Simulation summary

Formula; Symmetry; Case; Functional; Remark; Result; measured
Po3Bi2; -; sheet, two layers, parallel, Po over Po; DFT-LDA; -; binding energy of the two layers 0.212 J/m²; -
ordered Ta0.5Nb0.5Pd; Pmma; 1 + 1 superlattice; DFT (r2SCAN); -; "density 12.27 g/cm³; mean distance to the nearest neighbour 2.696 Å; lattice constant a 4.668 Å; lattice constant b 4.665 Å; lattice constant c 6.052 Å; mean distance from Ta to its 14 nearest neighbours 2.981 Å"; -
ordered Sr0.5Ca0.5AuZn; Pmc21; 1 + 1 superlattice; SevenNet-l3i5 (machine-learned potential); -; energy of formation -0.60 eV/atom; -
MnCoGe; P63/mmc; -; DFT (r2SCAN); -; "density of states within about 0.4 eV of the Fermi level 0.455 states/eV per atom; spin polarisation near the Fermi level -9.09 %; largest spin moment on one atom 3.596 μB"; ordered moment = 2.4 μB (hexagonal Ni2In-type, for Mn, NMR)
ordered KSn0.5Ge0.5As0.5Sb0.25P0.25; Pm; 2 + 2 superlattice; DFT (PBEsol); -; energy of formation -0.31 eV/atom; -
Mo4C3; R-3m; -; DFT (PBEsol); -; density of states within about 0.4 eV of the Fermi level 0.570 states/eV per atom; -
caesium dichlorobromide (CsBrCl2); R-3m; -; PBEsol+D3; -; volume 31.3 Å³/atom; -
Zr2CuP2; P63/mmc; -; PET-MAD-S 1.6 (machine-learned potential); -; volume 16.6 Å³/atom; -
V3Cr3Sn2; R32; 1 + 1 superlattice; DFT (PBEsol); -; "density of states within about 0.4 eV of the Fermi level 0.724 states/eV per atom; highest zone-centre vibration of the computed cell 293.5 cm⁻¹"; -
HfCuGa; P63/mmc; -; OFR2; -; calculated band gap 0.00 eV; -
TaMoV2C2; Pm; -; OFR2; -; density of states within about 0.4 eV of the Fermi level 0.535 states/eV per atom; -
YCo3Ni2; P6/mmm; -; DFT (r2SCAN); -; net moment 0.90 μB/atom; -
HgCu2SbSe2S2; Cm; 2 + 2 superlattice; DFT (r2SCAN); -; "density 5.948 g/cm³; mean distance to the nearest neighbour 2.370 Å; lattice constant a 11.55 Å; lattice constant b 8.072 Å; lattice constant c 8.062 Å; β of the conventional cell 93.90 °"; -
Hf2Ge; I4/mcm; -; DFT-LDA; -; volume 18.4 Å³/atom; -
Ti2W4MnCo; P-4m2; 1 + 1 superlattice; DFT-LDA; -; net moment 0.00 μB/atom; -
Sb2SSe2; -; isolated sheet, two layers, turned 180°, Se over S; r2SCAN+D4; -; calculated smallest direct gap 0.560 eV; -
Mo2Fe3Co2Ni3; Pm; 1 + 1 superlattice; DFT (PBEsol); -; volume 11.4 Å³/atom; -
Sr3Pb3N2Bi2; P-6m2; 1 + 1 superlattice; DFT (PBEsol); -; energy of formation -0.40 eV/atom; -
zinc metastannate (ZnSnO3); -; isolated sheet, two layers, parallel, O over Zn; HSE06+D3(BJ); doubtful; ionization energy 5.95 eV; -
Sr2Li2BiSbTe6; Pm; 1 + 1 superlattice; DFT (PBEsol); -; mean electron mass 0.18 m_e; -
Ag2Au; P-3m1; -; hybrid DFT (HSE06); doubtful: it includes the strain energy of another functional's geometry; energy of formation -0.03 eV/atom; -
MgMnMo2O8; P2; 1 + 1 superlattice; PBEsol+DMFT; -; "largest lasting moment of a d shell in the paramagnet 4.717 μB; largest instantaneous moment of a d shell 4.748 μB"; -
PdPtB; P2/m; 2 + 2 superlattice; MACE-MPA-0 (machine-learned potential); doubtful: it relaxed to a cell whose proportions differ from the given one's by over 8%; volume 13.3 Å³/atom; -
Ru2Pt3; R-3m; -; DFT (r2SCAN); -; "density 17.86 g/cm³; mean distance to the nearest neighbour 2.671 Å; lattice constant a 2.728 Å; lattice constant c 34.09 Å; mean distance from Ru to its 12 nearest neighbours 2.702 Å"; -
Pd2AgGa; P4/mmm; -; DFT-LDA; doubtful: it includes the strain energy of another functional's geometry; energy of formation -0.44 eV/atom; -
BaLiCuO2; P-4m2; 2 + 2 superlattice; hybrid DFT (HSE06); -; energy of formation -1.74 eV/atom; -
Fe4MnCoPt4Ni2; P4mm; 2 + 2 superlattice; hybrid DFT (HSE06); -; calculated band gap 0.00 eV; -
Rb2Al2BiAsH2; Pm; 1 + 1 superlattice; PET-MAD-S 1.6+D3(BJ) (machine-learned potential); -; bulk modulus 31 GPa; -
NaAgCdS2; P3m1; -; PET-OMAD-S (machine-learned potential); -; bulk modulus 37 GPa; -
BaSrEuBi2; P2/m; 1 + 1 superlattice; DFT (PBEsol); -; "density 6.611 g/cm³; mean distance to the nearest neighbour 3.352 Å; lattice constant a 7.092 Å; lattice constant b 5.678 Å; lattice constant c 9.918 Å; β of the conventional cell 90.52 °"; -
1T-hafnium diselenide; -; -; rev-vdW-DF2; -; calculated band gap 0.34 eV; band gap = 1.1 eV
Hf2CuPd; P4mm; 1 + 1 superlattice; MVS; -; density of states within about 0.4 eV of the Fermi level 0.484 states/eV per atom; -